| Formula | Symmetry | Functional | Cell volume per atom [A^3/atom] | experiment |
|---|---|---|---|---|
| Be$_2$GeON$_2$ | Cmc2$_1$ | r2SCAN meta-GGA | 9 | - |
| Co$_2$NbTe$_6$ | P$\bar{3}$m1 | r²SCAN+rVV10 | 24 | - |
| Ba$_2$Fe$_6$O$_{11}$ | P321 | r²SCAN+U | 16 | Ba2Fe6O11 (Pnnm): volume = 13.97 Å³/atom (diffraction) |
| Sr2FeH6 | Fm-3m | r2SCAN meta-GGA | 11 | - |
| Ca$_6$CoPd$_8$Si$_3$ | C2/m | DFT (PBEsol) | 17 | - |
| Sc3BeC2H2F | P63mc | r2SCAN meta-GGA | 10 | - |
| Ca$_4$Pd$_3$RhF$_{16}$ | P$\bar{1}$ | HSE06 hybrid DFT | 14 | - |
| K$_2$Na$_7$Sb$_3$ | P6$_3$/mmc | HSEsol | 31 | - |
| manganese tetraboride | Pnnm | r2SCAN meta-GGA | 7 | MnB4 (C2/m): volume = 7.33 Å³/atom (diffraction) |
| NbV2O6 | Pca21 | r²SCAN+U | 11 | - |
| FeP$_3$N$_6$ | Ibam | r²SCAN+rVV10 | 11 | - |
| FeBeSi | P4/nmm | r2SCAN meta-GGA | 11 | - |